| crystal | symmetry | case | method | remark | result | measured |
|---|---|---|---|---|---|---|
| ordered ReSe0.5Te1.5 | P3m1, #156 | - | DFT-LDA | - | density of states within about 0.2 eV of the Fermi level 1.044 states/eV per atom; largest spin moment on one atom 0.000 μB | - |
| AlMn<sub>6</sub>BSb | P-6, #174 | spin-paired calculation | DFT-LDA | - | density of states within about 0.2 eV of the Fermi level 2.070 states/eV per atom | - |
| ordered Zr<sub>0.25</sub>Ti<sub>0.75</sub>N | Pm-3m, #221 | - | vdW-DF-C09 | - | density of states within about 0.2 eV of the Fermi level 0.413 states/eV per atom | - |
| InLa<sub>3</sub>C | Pm-3m, #221 | - | revPBE | - | density of states within about 0.2 eV of the Fermi level 0.707 states/eV per atom | - |
| Bi<sub>4</sub>AlCdSr<sub>2</sub> | I-4m2, #119 | - | DFT (PBE) | - | density of states within about 0.2 eV of the Fermi level 0.246 states/eV per atom | - |
| bcc Mo | - | - | DFT (PBEsol) | - | density of states within about 0.2 eV of the Fermi level 0.621 states/eV per atom; mean Fermi velocity 7.930 10⁵ m/s; shear modulus (Hill average) 127.6 GPa; Young's modulus (Hill average) 331.9 GPa; elastic constant C11 491.5 GPa; elastic constant C12 171.2 GPa | shear modulus 125.6 GPa (bcc, polycrystal, 298 K), Young's modulus 324 GPa (bcc, 298 K), C11 462 GPa (single crystal, 300 K), C12 176 GPa (single crystal, 293 K, ultrasonic) |
| CsCl-type CoSi | Pm-3m, #221 | - | r2SCAN meta-GGA | - | density of states within about 0.2 eV of the Fermi level 0.367 states/eV per atom; mean Fermi velocity 3.757 10⁵ m/s; spin polarisation near the Fermi level -48.02 %; largest spin moment on one atom 0.965 μB | - |
| RuMnAs | P-62m, #189 | at 6 GPa | DFT (PBEsol) | - | density of states within about 0.2 eV of the Fermi level 0.561 states/eV per atom; spin polarisation near the Fermi level -24.13 %; largest spin moment on one atom 3.457 μB | - |
| ReMoS<sub>4</sub> | - | 2D slab | DFT-LDA | - | density of states within about 0.2 eV of the Fermi level 0.549 states/eV per atom | - |
| SnBiPd<sub>5</sub> | R3m, #160 | - | DFT-LDA | - | density of states within about 0.2 eV of the Fermi level 0.514 states/eV per atom | - |
| VNbP<sub>2</sub> | Imm2, #44 | (001)-plane biaxial strain: -4.5%, cell clamped out of plane | DFT-LDA | - | density of states within about 0.2 eV of the Fermi level 0.275 states/eV per atom; mean Fermi velocity 2.833 10⁵ m/s | - |
| hexagonal close-packed Rh | - | at 4.5 GPa | LDA (VWN) | - | density of states within about 0.2 eV of the Fermi level 1.626 states/eV per atom; mean Fermi velocity 3.888 10⁵ m/s | - |
| ordered Ta<sub>0.25</sub>Nb<sub>0.75</sub>Bi | Pmm2, #25 | - | DFT (PBEsol) | - | density of states within about 0.2 eV of the Fermi level 0.282 states/eV per atom | - |
| TiVCu2 | Pmm2 | - | optB86b-vdW | - | density of states within about 0.2 eV of the Fermi level 0.776 states/eV per atom; mean Fermi velocity 3.370 10⁵ m/s | - |
| SnHgSTe | P4/mmm, #123 | at 4 GPa | SCAN | - | density of states within about 0.2 eV of the Fermi level 0.234 states/eV per atom; mean Fermi velocity 8.397 10⁵ m/s | - |
| ordered In<sub>0.75</sub>Ga<sub>0.25</sub>Se | Cmmm, #65 | at the lattice parameters of In<sub>3</sub>GaTe<sub>4</sub> | DFT (PBEsol) | - | density of states within about 0.2 eV of the Fermi level 0.376 states/eV per atom | - |
| Sn<sub>2</sub>FeMn<sub>5</sub> | Amm2, #38 | +1.2% (010) biaxial strain | r2SCAN meta-GGA | - | density of states within about 0.2 eV of the Fermi level 0.835 states/eV per atom; spin polarisation near the Fermi level -33.97 %; largest spin moment on one atom 3.149 μB | - |
| AuCs<sub>2</sub>SbI<sub>6</sub> | P4/mmm, #123 | - | DFT (PBEsol) | doubtful | density of states within about 0.2 eV of the Fermi level 0.136 states/eV per atom | - |
| ordered Nb<sub>0.5</sub>Ta<sub>0.5</sub>C | P4/mmm, #123 | at the lattice parameters of ZrTaC<sub>2</sub> | LAK | - | density of states within about 0.2 eV of the Fermi level 0.352 states/eV per atom; mean Fermi velocity 8.490 10⁵ m/s | - |
| ordered In<sub>0.6</sub>Ga<sub>0.4</sub>Sb | R3m, #160 | +1.5% (0001) biaxial strain | DFT (PBEsol) | doubtful | density of states within about 0.2 eV of the Fermi level 0.041 states/eV per atom | - |
| Sr<sub>2</sub>N | R-3m, #166 | - | LDA (VWN) | - | density of states within about 0.2 eV of the Fermi level 0.325 states/eV per atom; mean Fermi velocity 4.619 10⁵ m/s | - |
| In<sub>2</sub>NP | P-6m2, #187 | - | DFT (PBE) | doubtful | density of states within about 0.2 eV of the Fermi level 0.195 states/eV per atom | - |
| VHfO<sub>4</sub> | Cmmm, #65 | at 8 GPa | DFT (PBEsol) | - | density of states within about 0.2 eV of the Fermi level 0.558 states/eV per atom; spin polarisation near the Fermi level 99.98 %; largest spin moment on one atom 1.004 μB | - |
| MoNbS<sub>4</sub> | - | 2D slab, uniaxially strained in-plane by +1.5%, normal to a shortest lattice vector | r2SCAN meta-GGA | - | density of states within about 0.2 eV of the Fermi level 0.431 states/eV per atom | - |